Simulation summary

With r2SCAN+rVV10, we obtain for Ta3W2 in I4/mmm a cell volume per atom of 17 Å3/atom. With HSE06 hybrid DFT, we obtain for Sc2SeS2 in Immm a cell volume per atom of 23 Å3/atom. With r2SCAN+rVV10, we obtain for CaPdBi in Pnma a cell volume per atom of 24 Å3/atom. Calculations on MgZnS₂ in P4̄m2 with r2SCANh yield a cell volume per atom of 21 Å3/atom. With r2SCANh, we obtain for CdZn2S3 in Cc a cell volume per atom of 21 Å3/atom. As measured, Li4SnSe4 (Pnma) has a volume of 22.50 Å³/atom (173 K, diffraction). With r2SCANh, we obtain for Li₄SnSe₄ in Pmn2₁ (spin polarization neglected) a cell volume per atom of 22 Å3/atom. Calculations on CuZn₃InS₅ in P1 with r2SCANh yield a cell volume per atom of 20 Å3/atom. With PBE0, we obtain for BiAl(BO₃)₂ in C2 a cell volume per atom of 14 Å3/atom.